DFT results

formula & space group & case & functional & remark & calculated band-gap energy [eV] & experiment \\
\hline
orthorhombic Y$_{2}$O$_{3}$ & Pbcn, No. 60 & constrained to the In$_{2}$O$_{3}$ lattice & HSE06+D3(BJ)-ATM & - & 6.17 & unstrained Y2O3 (Ia-3): band gap 5.8 eV \\
trigonal SbGaN$_{2}$ & P3m1, No. 156 & - & HSE06 & - & 0.56 & - \\
monoclinic HfWO$_{5}$ & Pm, No. 6 & -1.2% [001] uniaxial strain & r²SCAN & - & 1.13 & - \\
orthorhombic SnGe$_{9}$ & Imm2, No. 44 & at 2 gigapascals & GFN1-xTB (tight binding) & - & 0.00 & Ge0.9Sn0.1 (alloy, Fd-3m): smallest direct gap 0.53 eV (film, 59 nm, 82 K, photovoltage spectroscopy) \\
monoclinic GaVS$_{2}$Se$_{2}$ & Pm, No. 6 & - & PBEsol & - & 0.00 & - \\
HfSnSeS$_{3}$ & - & nanosheet & HSE06 & - & 0.98 & - \\
trigonal LuF$_{3}$ & P$\bar{3}$m1, No. 164 & - & HSE06@PBE & - & 10.03 & - \\
FeS & P63/mmc & - & LDA & - & 0.00 & FeS (phase not stated): band gap 0.1 eV \\
In$_{3}$Al$_{2}$GaSe$_{6}$ & - & nanosheet, +2.25% equibiaxial in-plane strain & PBE0@PBE & - & 2.96 & - \\
Pb2HfSnO6 & P4/mmm & - & PBEsol & - & 2.40 & - \\
orthorhombic HfSiO$_{4}$ & Cmmm, No. 65 & - & PBEsol0 & - & 4.15 & HfSiO4 (amorphous): band gap 6.0 eV \\
rhombohedral HfNb$_{4}$C$_{2}$N$_{3}$ & R3m, No. 160 & at 4 gigapascals & PBEsol & - & 0.00 & - \\
rhombohedral Li$_{3}$Zr$_{2}$Ir$_{3}$B & R3m, No. 160 & - & revPBE & - & 0.00 & - \\
rhombohedral KNbO$_{3}$ & R3m, No. 160 & - & r²SCAN & doubtful & 2.71 & - \\
monoclinic Ge$_{5}$SiN$_{8}$ & Pm, No. 6 & +0.5% [010] uniaxial strain & HSE06@PBE & - & 3.98 & - \\
trigonal GaAl$_{2}$B$_{3}$Sb$_{6}$ & P3m1, No. 156 & - & PBEsol & - & 0.00 & - \\
orthorhombic H$_{2}$SeO$_{4}$ & P2$_{1}$2$_{1}$2$_{1}$, No. 19 & +0.5% [010] uniaxial strain & r2SCAN+D3(BJ) & - & 4.23 & - \\
rhombohedral BiAlO$_{3}$ & R3c, No. 161 & (0001) plane strained biaxially by -3%, remaining dimensions unchanged & PBEsol & - & 2.76 & - \\
monoclinic MoZr$_{4}$N$_{5}$ & C2/m, No. 12 & constrained to the HfZr$_{4}$N$_{5}$ lattice & vdW-DF-cx & - & 0.00 & - \\
tetragonal NaScTi$_{2}$O$_{6}$ & P4/mmm, No. 123 & - & vdW-DF-C09 & - & 1.41 & - \\
SnGeSe2 & Pmc21 & -1.5% biaxial strain in the (001) plane & GW (G0W0@PBEsol) & - & 0.58 & - \\
iridium zinc boride Ir2ZnB2 & I4/mmm & -3.6% biaxial strain in the (001) plane & WC & - & 0.00 & - \\
orthorhombic ScSn$_{2}$TaO$_{6}$ & Pmm2, No. 25 & - & PBEsol & - & 1.92 & - \\
monoclinic Mo$_{4}$S$_{3}$Te$_{5}$ & Pm, No. 6 & - & PBE0 & - & 1.74 & - \\
tetragonal Cd$_{2}$SeTe & P$\bar{4}$m2, No. 115 & - & BLYP & - & 0.25 & - \\
CePt2Si2 & P4/nmm & - & PBEsol & - & 0.00 & band gap 0 eV (CaBe2Ge2 type, a metal, no gap) \\
monoclinic RuPdNi$_{2}$Ge$_{4}$ & Pm, No. 6 & (001) in-plane biaxial strain of -0.75% & r²SCAN & - & 0.00 & - \\
cubic K$_{2}$Te & Fm$\bar{3}$m, No. 225 & - & HSE06 & - & 2.80 & - \\
hexagonal LuGaO$_{3}$ & P6$_{3}$/mmc, No. 194 & - & PBEsol+D3(BJ) & - & 2.33 & - \\
GaS & - & nanosheet, +4.5% equibiaxial in-plane strain & LAK & - & 2.20 & - \\
InGaP2 & P3m1 & -2.25% biaxial strain in the (10-10) plane, other dimensions held & HSE06@PBE & - & 1.45 & unstrained Ga0.5In0.5P (alloy, F-43m): band gap 1.9 eV (298 K, direct, random alloy (disordered Ga/In)) \\
cubic SnS$_{2}$ & Fd$\bar{3}$m, No. 227 & - & HSE06 & - & 1.90 & SnS2 (hexagonal, P-3m1): band gap 2.3 eV \\